Calculated properties

vdW-DF3-opt2 predicts that C2H6Se6 (P21/c) (-1.5% uniaxial strain along [010]) (remark: doubtful) has a harmonic average of the effective mass of holes over crystal directions of 3.841 m0. r²SCAN gives CdS (R3m, no. 160) ([1-100] axis strained uniaxially by -3%) an atomic volume of 25.2 Å³/atom. In the lab, unstrained CdS (F-43m) shows a volume of 24.81 Å³/atom (diffraction). HSE gives AgInCdSiSe4 (I-4, no. 82) a formation energy per atom of -0.31 eV atom⁻¹. HSE predicts that Cd3Hg2S3Te2 (I-4m2, no. 119) has a formation energy per atom of -0.48 eV atom⁻¹. r2SCAN+D3(BJ) gives C10H24Cu2N4O8 (P-1, no. 2) (remark: not the ground state; doubtful: two programs disagree under rVV10) a calculated band gap E_g of 1.19 eV. MS1 predicts that Co4Ni4N (I4/mmm, no. 139) ([001] axis strained uniaxially by +2.4%) has a density of states within about 0.2 eV of the Fermi energy of 0.608 states/eV per atom, a spin polarization around the Fermi energy of -51.85 % and a maximum atom-resolved spin moment of 1.703 μB. GGA-PBEsol gives Ti5Co4Al (P4/mmm) a formation energy per atom of -0.40 eV atom⁻¹. HSE predicts that K2CuCl3 (I4/mmm, no. 139) has an effective mass of electrons of 0.44 m0. rVV10 gives CuSnSb (I4mm, no. 107) an atomic volume of 23.3 Å³/atom. DFT-LDA gives Mg2ZnBN3 (I4/mmm) a formation energy per atom of -1.01 eV atom⁻¹. r²SCAN gives Ba2LaTaO6 (C2/m) (-1% uniaxial strain along [100]) (remark: doubtful) an effective mass of electrons of 0.79 m0. MN15 gives InGa3AsBi3 (Amm2, no. 38) (in the InGa3AsSb3 lattice) (remark: doubtful: the k-mesh, or the interpolation on it, may be too coarse) a calculated band gap E_g of 0.95 eV. MS-PBEl gives Cd3ZnTe4 (P-43m, no. 215) a harmonic average of the effective mass of holes over crystal directions of 0.181 m0. HSE06+D3 gives C3H5N9 (P-1, no. 2) ((001) in-plane biaxial strain of -1.5%) a calculated band gap E_g of 4.65 eV. r2SCAN+rVV10 gives WSe2 (P-6m2, no. 187) ((0001) in-plane biaxial strain of -1.5%) an atomic volume of 20.8 Å³/atom. In experiments on unstrained WSe2 (P63/mmc), the volume is 20.26 Å³/atom (diffraction). r²SCAN gives Y3MnAl3SiGe (P-6, no. 174) (FM ordering) a density of states within about 0.4 eV of the Fermi energy of 0.428 states/eV per atom, a spin polarization around the Fermi energy of -24.70 % and a maximum atom-resolved spin moment of 2.740 μB. r²SCAN gives Ag2CdSiSTe3 (Cm) (remark: doubtful) a ⟨d⟩ from the Cd site to its 3 NNs of 2.790 Å. r²SCAN gives L12 VRh3 (+1.6% (001) biaxial strain, out-of-plane dimension fixed) an avg. Fermi velocity v_F of 4.902 10⁵ m/s, an energy relative to the unstrained structure of 12.90 meV atom⁻¹ and a mean in-plane stress (negative in compression) of 9.342 GPa. MACE-MPA-0 (machine-learned potential) gives MnB2 (P6/mmm, no. 191) ([0001] axis strained uniaxially by -1.2%) an energy relative to the unstrained structure of 0.724 meV atom⁻¹ and an axial stress under uniaxial loading (tensile positive) of -2.758 GPa. DD-RSH-CAM gives CH3BrClF (Pnma, no. 62) a calculated E_g^dir of 6.403 eV. GGA-PBEsol predicts that Ca2Pd3AgGa4 (P-4m2) (-1% biaxial strain in the (001) plane) (remark: doubtful) has an energy relative to the unstrained structure of 0.859 meV atom⁻¹. r2SCAN+SOC gives Cs2InCl5 (P4/mmm, no. 123) (remark: doubtful) a harmonic average of the effective mass of holes over crystal directions of 1.780 m0. DFT-LDA predicts that IrCoAl2 (P4/mmm, no. 123) ((001) in-plane biaxial strain of +2%) has a net magnetic moment μ of 0.00 μB/atom. HSE predicts that SrRuFeO6 (P-31c, no. 163) (remark: doubtful: it includes the strain energy of another functional's geometry) has an energy per atom referenced to the P312 atomic arrangement of -0.515 meV atom⁻¹. N12 gives Hg3SnSe3Te (Amm2, no. 38) a density of states within about 0.2 eV of the Fermi energy of 0.288 states/eV per atom. PBEsol+D3(BJ) predicts that MgZnO2 (P3m1, no. 156) (remark: doubtful: it includes the strain energy of another functional's geometry) has a formation energy per atom of -2.08 eV atom⁻¹. SevenNet-0 (machine-learned potential) predicts that KRbLiHgF6 (P4/nmm, no. 129) has a formation energy per atom of -2.18 eV atom⁻¹. HSE predicts that SrMgAg2In2 (P-3m1) (+1% biaxial strain in the (0001) plane, other dimensions held) has a calculated band gap E_g of 0.00 eV. GGA-PBEsol gives Co7Sn (Fm-3m, no. 225) an atomic volume of 11.5 Å³/atom. HSE gives CaCu2GeS4 (I-42m, no. 121) a formation energy per atom of -0.86 eV atom⁻¹. r²SCAN predicts that Ta2Co (I4/mcm, no. 140) ([110] axis strained uniaxially by +1.5%) (remark: doubtful: the average over energy may be far from the value at the Fermi level itself, and can even change the other way) has a density of states within about 0.2 eV of the Fermi energy of 0.832 states/eV per atom. PBEsol+DMFT gives SrCaNi4F12 (C2/m, no. 12) (+2% (001) biaxial strain, out-of-plane dimension fixed) a calculated band gap E_g of 7.35 eV.